First-principles data

Fe$_4$Pt (I4/mmm); revPBE (remark: doubtful: it includes the strain energy of another functional's geometry); E$_f$ -0.1 eV atom⁻¹
LuScTi2O7 (C2/c); SCAN (remark: doubtful: it includes the strain energy of another functional's geometry); E$_f$ -3.6 eV atom⁻¹
HfZr3Cu2 (P2/m); PET-OMat-S (machine-learned potential); E$_f$ -0.1 eV atom⁻¹
TaV$_2$ Laves phase (Fd-3m); DFT-PBE; E$_f$ -0.1 eV atom⁻¹
O$_3$PbTi (I4/mcm); DFT (LDA); E$_f$ -2.7 eV atom⁻¹ [measured: O3PbTi (P4mm): formation enthalpy = -1191 kJ/mol, or -2.468 eV/atom (single crystal, 298 K, Knudsen effusion mass spectrometry with DSC heat capacities)]
Ba$_3$HfO$_9$Ti$_2$ (Amm2); SevenNet-l3i5 (machine-learned potential); E$_f$ -3.2 eV atom⁻¹
PtSiZn (F-43m); SevenNet-l3i5 (machine-learned potential); E$_f$ -0.4 eV atom⁻¹
C$_6$Si$_5$Sn (Cm); revPBE (remark: doubtful: it includes the strain energy of another functional's geometry); E$_f$ 0.0 eV atom⁻¹
GeSb$_2$Te$_4$, sheet; optB88-vdW; E$_f$ -0.1 eV atom⁻¹
high quartz (O$_2$Si); DFT (LDA); E$_f$ -3.1 eV atom⁻¹ [measured: O2Si (P3121): formation enthalpy = -910.9 kJ/mol, or -3.147 eV/atom (298 K, Kubaschewski thermochemical tables)]
NaSbTe$_2$ (P4/mmm); DFT-PBE; E$_f$ -0.3 eV atom⁻¹
NiPtSn$_2$ (P-3m1); DFT-PBEsol (remark: doubtful: it includes the strain energy of another functional's geometry); E$_f$ -0.5 eV atom⁻¹
S$_4$Se$_2$Sn$_3$ (C2/m), C2/m order with 50% unlike pairs; SevenNet-0 (machine-learned potential) (remark: doubtful: it includes the strain energy of another functional's geometry); E$_f$ -0.4 eV atom⁻¹
CdCu$_4$HgSe$_8$Si$_2$ (Pm); DFT-PBE (remark: doubtful: it includes the strain energy of another functional's geometry); E$_f$ -0.3 eV atom⁻¹
Ge$_3$Ir$_2$Pt$_2$Si (Pm); DFT-PBEsol; E$_f$ -0.5 eV atom⁻¹
AgIn$_2$Ni (C2/m); DFT-PBEsol; E$_f$ -0.1 eV atom⁻¹
anatase (O$_2$Ti); DFT (LDA); E$_f$ -3.4 eV atom⁻¹ [measured: formation enthalpy = -939.7 kJ/mol, or -3.246 eV/atom (anatase, 298 K)]
GaSeTeTl (P3m1); PBE+D3(BJ); E$_f$ -0.2 eV atom⁻¹
GePdPt$_3$Si$_3$ (Pm); optB88-vdW (remark: doubtful: it includes the strain energy of another functional's geometry); E$_f$ -0.5 eV atom⁻¹
SSe$_3$VW, sheet; DFT-r2SCAN (remark: doubtful: it includes the strain energy of another functional's geometry); E$_f$ -0.7 eV atom⁻¹
Al$_3$As$_2$Sb (Cm); DFT (LDA) (remark: doubtful: it includes the strain energy of another functional's geometry); E$_f$ -0.3 eV atom⁻¹
CCrN$_2$Zr$_2$ (P-3m1); PET-OMat-S (machine-learned potential); E$_f$ -1.1 eV atom⁻¹
GaPt$_6$Sb (P4/mmm); DFT (LDA) (remark: doubtful: it includes the strain energy of another functional's geometry); E$_f$ -0.3 eV atom⁻¹
SSn$_2$Te$_3$ (P3m1); DFT (LDA) (remark: doubtful: it includes the strain energy of another functional's geometry); E$_f$ -0.1 eV atom⁻¹